Crystal  Space group  Case  experimental value  Functional  Remark  Result
SiC  P3m1, #156  -  -  WC  -  DOS within ~0.2 eV of E<sub>F</sub> 0.322 states/eV per atom
ZrSeTe  P3m1, #156  -  -  PBE+D3(BJ)  doubtful  DOS within ~0.2 eV of E<sub>F</sub> 0.266 states/eV per atom
ReSTe  P-6m2, #187  -  -  DFT (LDA)  -  DOS within ~0.2 eV of E<sub>F</sub> 0.880 states/eV per atom
Pb<sub>2</sub>ZnReO<sub>6</sub>  Fm-3m, #225  -  -  MS2  -  DOS within ~0.2 eV of E<sub>F</sub> 0.379 states/eV per atom; near-E<sub>F</sub> spin polarization 53.46 %; maximum local spin moment 0.590 μB
RuNiZnSn  P4mm, #99  -  -  rSCAN  -  DOS within ~0.2 eV of E<sub>F</sub> 0.365 states/eV per atom; mean carrier speed at the Fermi energy 5.419 10⁵ m/s
NbSnS<sub>2</sub>Se<sub>2</sub>  P3m1, #156  -  -  rev-vdW-DF2  -  DOS within ~0.2 eV of E<sub>F</sub> 0.417 states/eV per atom
L12 Pt3Fe  Pm-3m  -  ordered moment 3.3 μB (for Fe, neutron diffraction)  DFT-PBEsol  -  DOS within ~0.2 eV of E<sub>F</sub> 1.155 states/eV per atom; mean carrier speed at the Fermi energy 3.146 10⁵ m/s; near-E<sub>F</sub> spin polarization -38.38 %; maximum local spin moment 3.197 μB
CSi7  P3m1  -  -  GFN1-xTB (tight binding)  -  DOS within ~0.2 eV of E<sub>F</sub> 0.044 states/eV per atom
Sr<sub>2</sub>TiFeO<sub>6</sub>  P4/mmm, #123  -  -  DFT-PBEsol  -  DOS within ~0.2 eV of E<sub>F</sub> 0.181 states/eV per atom; near-E<sub>F</sub> spin polarization -53.38 %; maximum local spin moment 2.509 μB
K<sub>2</sub>AuTlI<sub>6</sub>  P4/mmm, #123  -  -  DFT-r2SCAN  -  DOS within ~0.2 eV of E<sub>F</sub> 0.319 states/eV per atom
HfTi<sub>2</sub>Nb<sub>2</sub>N<sub>5</sub>  R3m, #160  [11-20] axis strained by -3%, remaining dimensions unchanged  -  DFT-PBEsol  -  DOS within ~0.2 eV of E<sub>F</sub> 0.358 states/eV per atom; strain energy per atom 16.90 meV per atom; uniaxial stress (tension positive) -17.77 GPa
TaReS4  P-6m2  -  -  DFT (LDA)  -  DOS within ~0.2 eV of E<sub>F</sub> 0.732 states/eV per atom
La<sub>2</sub>PdZn  P4/mmm, #123  -  -  DFT-PBEsol  -  DOS within ~0.2 eV of E<sub>F</sub> 0.971 states/eV per atom; mean carrier speed at the Fermi energy 3.806 10⁵ m/s
RuPd  Pm-3m  -  -  revTPSS  -  DOS within ~0.2 eV of E<sub>F</sub> 1.075 states/eV per atom; mean carrier speed at the Fermi energy 4.887 10⁵ m/s
CuRu<sub>3</sub>Al<sub>2</sub>  P-3m1, #164  -  -  DFT (LDA)  -  DOS within ~0.2 eV of E<sub>F</sub> 1.125 states/eV per atom
MgGdCo<sub>4</sub>  F-43m, #216  -  -  WC  not the ground state; doubtful: the average over energy may be far from the value at the Fermi level itself, and can even change the other way  DOS within ~0.2 eV of E<sub>F</sub> 1.398 states/eV per atom
RbNbF<sub>3</sub>  Pm-3m, #221  at p = 12 GPa  -  DFT-PBEsol  -  DOS within ~0.2 eV of E<sub>F</sub> 0.968 states/eV per atom
TiTaMo<sub>4</sub>  P2/m, #10  -0.75% equibiaxial strain in (001)  -  revPBE  -  DOS within ~0.2 eV of E<sub>F</sub> 0.801 states/eV per atom
Ta<sub>3</sub>Mo<sub>4</sub>  C2/m, #12  -  -  DFT-PBEsol  -  DOS within ~0.2 eV of E<sub>F</sub> 0.489 states/eV per atom
Mg6Zn2CN  P4/mmm  -1.6% biaxial strain in the (100) plane  -  PBE+D3  -  DOS within ~0.2 eV of E<sub>F</sub> 0.328 states/eV per atom
TaRu  R-3m  -  -  DFT-PBEsol  -  DOS within ~0.2 eV of E<sub>F</sub> 1.179 states/eV per atom; mean carrier speed at the Fermi energy 4.331 10⁵ m/s; E − E(P4/mmm) 300.2 meV per atom
Hg2SeTe  R-3m  -  -  DFT (LDA)  -  DOS within ~0.2 eV of E<sub>F</sub> 0.506 states/eV per atom; mean carrier speed at the Fermi energy 6.649 10⁵ m/s
Al<sub>4</sub>NSb<sub>3</sub>  Amm2, #38  -  -  DFT (LDA)  doubtful  DOS within ~0.2 eV of E<sub>F</sub> 0.253 states/eV per atom
CoNiGeSi  P4mm  -3% biaxial strain in the (100) plane  -  DFT-PBEsol  -  DOS within ~0.2 eV of E<sub>F</sub> 0.520 states/eV per atom; mean carrier speed at the Fermi energy 3.205 10⁵ m/s; strain energy per atom 11.12 meV per atom; average in-plane stress (tensile positive) -5.129 GPa
Pb2TiRuO6  P4/mmm  -  -  LDA (VWN)  -  DOS within ~0.2 eV of E<sub>F</sub> 0.409 states/eV per atom; maximum local spin moment 0.000 μB
ZrMoN<sub>2</sub>  R-3m, #166  -  -  DFT-PBEsol  -  DOS within ~0.2 eV of E<sub>F</sub> 0.531 states/eV per atom; mean carrier speed at the Fermi energy 4.868 10⁵ m/s
HfReS<sub>2</sub>Se<sub>2</sub>  P3m1, #156  keeping the MoReS<sub>2</sub>Se<sub>2</sub> lattice  -  DFT (LDA)  -  DOS within ~0.2 eV of E<sub>F</sub> 0.834 states/eV per atom
BaGa<sub>2</sub>H<sub>2</sub>  P-3m1, #164  ε_[0001] = -1.5%, uniaxial  -  vdW-DF-cx  -  DOS within ~0.2 eV of E<sub>F</sub> 0.043 states/eV per atom; strain energy per atom 0.622 meV per atom; uniaxial stress (tension positive) -0.796 GPa
tetragonal TiH<sub>2</sub>  -  -1.6% equibiaxial strain in (001)  -  DFT (LDA)  -  DOS within ~0.2 eV of E<sub>F</sub> 0.523 states/eV per atom; mean carrier speed at the Fermi energy 1.994 10⁵ m/s
HfTi<sub>2</sub>MoN<sub>4</sub>  P3m1, #156  at p = 1.5 GPa  -  SCAN  -  DOS within ~0.2 eV of E<sub>F</sub> 0.541 states/eV per atom
fluorite-type NiSi<sub>2</sub>  -  ε_[001] = -1.5%, uniaxial  -  DFT-r2SCAN  -  DOS within ~0.2 eV of E<sub>F</sub> 0.271 states/eV per atom; mean carrier speed at the Fermi energy 6.709 10⁵ m/s; strain energy per atom 0.802 meV per atom; uniaxial stress (tension positive) -1.480 GPa
MgAgCu  Imma  +2% uniaxial strain along [010], other dimensions held  -  DFT-PBEsol  -  DOS within ~0.2 eV of E<sub>F</sub> 0.386 states/eV per atom; strain energy per atom 2.465 meV per atom; uniaxial stress (tension positive) 2.542 GPa